Calculated properties

| crystal | space group | system | theory | remark | result | experiment |
|---|---|---|---|---|---|---|
| monoclinic ordered Sn$_{0.375}$Si$_{0.125}$Ge$_{0.5}$ | Cm, no. 8 | -1.5% uniaxial strain along [010] | DFT (PBEsol) | - | density of states within about 0.2 eV of the Fermi energy 0.122 states/eV per atom; E$_{strained}$ − E$_{unstrained}$ 1.440 meV atom⁻¹; tension-positive uniaxial stress -1.058 GPa | - |
| orthorhombic Hf$_{2}$ZrNbO$_{8}$ | Pmm2, no. 25 | - | DFT (r2SCAN) | doubtful: it includes the strain energy of another functional's geometry | E$_{form}$ -3.5 eV per atom | - |
| monoclinic BaGa$_{2}$As$_{2}$ | P2$_{1}$/c, no. 14 | -3% biaxial strain in the (010) plane | DFT (PBEsol) | - | average volume per atom 24 A^3/atom | unstrained BaGa2As2 (P21/c): volume = 25.62 Å³/atom (200 K, diffraction) |
| Zr2CN | P4/mmm | +0.75% uniaxial strain along [100] | DFT (PBEsol) | - | computed bandgap 0.0 eV | - |
| trigonal Pb$_{2}$Cr$_{2}$Te$_{5}$ | P$\bar{3}$m1, no. 164 | - | rVV10 | - | average volume per atom 30 A^3/atom | - |
| ε-InSe | P-6m2 | - | LDA (VWN) | doubtful: the gap is so narrow that the bands may be crossed or inverted | computed bandgap 0.1 eV | band gap = 1.31 eV (4 K, near-band-edge photoluminescence peak) |
| cubic Ba$_{2}$ZrSnO$_{6}$ | Fm$\bar{3}$m, no. 225 | at 6 GPa | MACE-MPA-0 (machine-learned potential) | without LO-TO splitting | highest-frequency Γ mode without LO–TO splitting 768 cm-1 | - |
| Sn3Si7 | R3m | +1.5% biaxial strain in the (0001) plane | DFT-LDA | - | density of states within about 0.2 eV of the Fermi energy 0.035 states/eV per atom; E$_{strained}$ − E$_{unstrained}$ 5.302 meV atom⁻¹; half-trace of the in-plane stress tensor (compression negative) 2.420 GPa | - |
| wurtzite CdS | P6$_{3}$mc, no. 186 | - | PBE+D3 | - | lowest zone-center optical phonon frequency (negative if imaginary) 34.09 cm-1 | - |
| tetragonal Cu$_{2}$PbGeSe$_{4}$ | I$\bar{4}$, no. 82 | - | DFT (PBE) | - | lattice constant a 5.895 Å; lattice parameter c 12.06 Å; density ρ 5.730 g/cm3; average nearest-neighbor distance ⟨d$_{NN}$⟩ 2.522 Å; shortest center-to-vertex distance in the Cu coordination polyhedron 2.454 Å; maximum distance from Cu to its first-shell neighbors 2.501 Å | - |
| triclinic Mg$_{2}$Zn$_{2}$Si$_{4}$P$_{3}$N$_{5}$ | P1, no. 1 | +1% uniaxial strain along [100] | DFT (PBE) | - | average volume per atom 14 A^3/atom | - |
| tetragonal ordered KBr$_{0.5}$I$_{0.5}$ | P4/mmm, no. 123 | - | DFT (PBE) | - | electron effective mass m* 0.37 mₑ | - |
| Nb$_{2}$GaC MAX phase | P6$_{3}$/mmc, no. 194 | - | DFT (r2SCAN) | - | bulk modulus B 189 GPa | - |
| tetragonal ordered Hg$_{0.5}$Cd$_{0.5}$Te | P$\bar{4}$m2, no. 115 | - | Stillinger-Weber (force field) | - | average volume per atom 34 A^3/atom | - |
| monoclinic ordered NbAs$_{0.5}$P$_{1.5}$ | Cm, no. 8 | - | DFT (PBEsol) | - | average volume per atom 16 A^3/atom | - |
| hexagonal K$_{3}$Cl$_{2}$I | P$\bar{6}$m2, no. 187 | at 8 GPa | WC | - | computed bandgap 3.4 eV | - |